DFT results

crystal; symmetry; case; functional; result; measured
Sn₂Nb₂O₇ (tin niobium oxide); C2/m; Ga-for-Sn substitution, 25% Ga; revPBE0; "calculated max. energy gap near E_F 2.187 eV; calculated highest occupied to lowest unoccupied eigenvalue gap 2.187 eV; total magnetic moment per cell 1 μ_B"; undoped Sn2Nb2O7 (Fd-3m): band gap = 2.3 eV (powder, diffuse reflectance absorption edge)
CoPt2; I4/mmm; -; DFT-r2SCAN; "density of states N(E) averaged over approximately E_F ± 0.2 eV 0.667 states/eV per atom; ⟨v_F⟩ 5.480 10⁵ m/s; spin polarization P close to the Fermi level -48.89 %; largest on-site spin moment 2.243 μ_B"; -